Calculated properties

Fe2KAs2(1 0 1) surface (No. 139), 3.6 Å film | DFT (PBE) | electronic DOS in a window of about ±0.2 eV centered on the Fermi energy: 0.648 states/eV per atom | DOS spin polarization near EF: -76.14 % | max. atomic spin moment ms: 2.154 Bohr magnetons
bcc molybdenum(1 1 1) surface, 5.5 Å film | revPBE | work function: 3.34 eV; vs experimental value: work function = 4.3 eV (single crystal, (111) face, thermionic emission)
GaInO3 (R-3), (10-11) surface, 8.6 Å film | DFT (PBEsol) | average distance from each atom to its closest neighbor: 1.922 Å | distance between the top and bottom atomic planes of the slab: 8.387 Å | minimum interatomic distance: 1.833 Å
B2AlAsSb2(11-20) surface (No. 156), 7.6 Å film | HSE06+D3(BJ) | calculated bandgap energy: 1.07 eV
ordered W0.75Mo0.25(0 1 0) surface (No. 65), 9.0 Å film | DFT (PBE) | work function: 4.74 eV
ZrMoN2 (P-6m2) | PET-OMat-S (machine-learned potential) | bulk modulus B0: 265 GPa
Zr3CN (R-3), (0001) surface, 21.1 Å film | PET-OMat-S (machine-learned potential) | E_surf: 2.62 J/m2
TiMoS4 (P-6m2), neutral Mo-on-S antisite (next to 3 Mo), 24-atom cell | rev-vdW-DF2 | average outward breathing displacement of the defect's nearest neighbours: -0.162 Å | largest displacement magnitude among host-lattice atoms: 0.280 Å
SiO2 (I-4), (110) surface, 18.8 Å film | PBE0@PBE | calculated lowest direct band-gap energy E_dir: 6.458 eV; vs experimental value: bulk SiO2 (P42/mnm): optical gap = 8.75 eV (single crystal, 290 K, optical absorption threshold)
NbTa3C3Si (No. 71), V_Si^0, 32-atom cell, from the pure elements | MACE-MPA-0 (machine-learned potential) | formation enthalpy: -1.96 eV
Al2Ti, slab cut parallel to the (001) plane, about 12 Å thick, with Si for the outermost Al | DFT (PBE) | work function: 3.87 eV
BiLi3S3 (No. 161), Pb_Bi, 25% Pb | DFT-LDA | total magnetic moment per cell: 0.926 Bohr magnetons | max. atomic spin moment ms: 0.174 Bohr magnetons
SnGeCSi2 (No. 8) | MACE-MPA-0 (machine-learned potential) | ΘD (elastic): 311.2 K
AlInGaAs3 (Cc) | DFT (PBE) | hole conductivity effective mass (directional harmonic mean): 0.067 m_e | ΔH_mix relative to In2GaAs3 (Imm2) and Al2GaAs3 (Imm2): 3.829 meV per atom
Ga5Mo2(1 0 0) surface (No. 127), 4.6 Å film | DFT (PBE) | work function: 4.24 eV
zircon-type thorium germanate | MACE-MPA-0 (machine-learned potential) | formation energy from the elements: -2.96 eV/atom